Formula  Symmetry  Case  Method  Remark  Result  expt.
AgPt₈  I4/mmm  -  r2SCAN+D3(BJ)  -  density of states N(E) averaged over approximately EF ± 0.4 eV 1.007 states/eV per atom  -
IrPd2Te6  P-31m  (10-10) surface, 6.2 Å film  DFT-LDA  doubtful: it includes the strain energy of another functional's geometry  surface energy γ 0.86 J/m²  -
MgZrSb2  P-3m1  (10-10) surface, 10.6 Å film  r2SCAN+SOC  -  density of states N(E) averaged over approximately EF ± 0.2 eV 0.315 states/eV per atom  -
MgSO4  I-4  Se substituting for S, 1 in 4  GGA-PBEsol  -  median optical excitation energy 11.68 eV  -
Zn3V2O8  Cmce  Fe substituting for Zn (site 1 of 2), 1 in 6  HSEsol  -  calculated largest Eg near the Fermi energy 2.446 eV; calculated energy gap between occupied and unoccupied states 2.446 eV; net spin magnetisation per cell 4 μB; maximum site-projected spin moment 3.549 μB  undoped Zn3V2O8 (Cmce): band gap 2.96 eV (powder, UV-vis absorption edge with integrating sphere)
AlCoMn₂  F4̄3m  Sn_Co center, 1 out of 8  HSE  doubtful: the run may have ended in a false, metastable or unconverged electronic or spin state  net spin magnetisation per cell 69 μB; maximum site-projected spin moment 3.958 μB  -
Au₂IrSc  P4/mmm  Hᵢ⁰ center, 32 atoms per supercell  DFT-LDA  -  density of states N(E) averaged over approximately EF ± 0.4 eV 0.209 states/eV per atom  -
Al₄Co₅Fe  P4/mmm  -  GGA-PBEsol  -  lowest zone-center optical phonon frequency (negative if imaginary) 104.1 1/cm  -
Ga₂Ru₂YC  P4/mmm  V_Ga⁰ center, 24 atoms per supercell  GGA-PBEsol  -  density of states N(E) averaged over approximately EF ± 0.4 eV 0.426 states/eV per atom  -
Ru₂LaSb₂  P4/nmm  -  optB88-vdW  -  density of states N(E) averaged over approximately EF ± 0.4 eV 0.664 states/eV per atom  -
InRbCsBr₅  Pmmm  -  PBEsol+D3  -  bulk modulus K 17 GPa  -
ZrHf₂Co₆Si₆  C2/m  Zr_Hf⁰ center, pure-element reservoirs, 30-atom supercell  r2SCAN+rVV10  -  E_form -0.29 eV  -
(010)-oriented HgAg₂GeSe₃Te surface  Cm  thickness t = 4.2 Å  HSE  -  ionization potential 6.21 eV  -
AlTa₂C MAX phase  P6₃/mmc  -  r2SCAN+rVV10  -  density of states N(E) averaged over approximately EF ± 0.4 eV 0.297 states/eV per atom  -
Cu3HgCo4S8  R-3m  -  GGA-PBEsol  -  density of states N(E) averaged over approximately EF ± 0.4 eV 0.327 states/eV per atom; energy of mixing ΔE_mix (reference states: HgCoS₂ and CuCoS₂, both in space group R3̄m) 14.87 meV per atom  -
(110)-oriented Nb₂Ba₂O₇ surface  C2/m  thickness t = 18.6 Å  r2SCAN+rVV10  -  CBM depth below vacuum 1.80 eV  -
(100)-oriented Ni₃PtCr surface  C2/m  thickness t = 6.3 Å  r²SCAN  -  electron work function 4.47 eV  -
Mo₂W₅Nb  I4/mmm  V_W⁰ center (next to 8 W), 32 atoms per supercell  SG4  -  density of states N(E) averaged over approximately EF ± 0.4 eV 0.530 states/eV per atom  -
Pt₅Rh  P4/mmm  -  r²SCAN  -  unit-cell edge length a 2.762 Å; cell parameter along the c axis 11.82 Å  -
AgPt₄Te₈  I4̄m2  Se_Te center (4-fold site), 1 out of 16  vdW-DF-C09  doubtful: it includes the strain energy of another functional's geometry  substitutional energy -0.14 eV  -
GaAl3P3As  -  (11-20) film, about 10 Å thick (on the ordered crystal's own axes)  GGA-PBEsol  -  unit-cell edge length a 6.736 Å; b lattice parameter 12.80 Å; nearest-neighbor distance averaged over all atoms 2.348 Å; height difference Δz between the highest and lowest atoms 8.462 Å  -
(110)-oriented Ga₄Co₃Mn surface  P4/mmm  thickness t = 7.9 Å  GGA-PBEsol  -  nearest-neighbor distance averaged over all atoms 2.432 Å; separation of the film's two opposite outermost atomic planes 6.381 Å; closest atom–atom distance 2.376 Å  -
Ni3In2Bi  P-6m2  -  HSE12  -  density of states N(E) averaged over approximately EF ± 0.4 eV 0.276 states/eV per atom  -
Ta4Cr2C3  P3m1  W substituting for Ta (site 4 of 4), 1 in 16  r2SCAN+SOC  doubtful: it includes the strain energy of another functional's geometry  substitutional energy 0.82 eV  -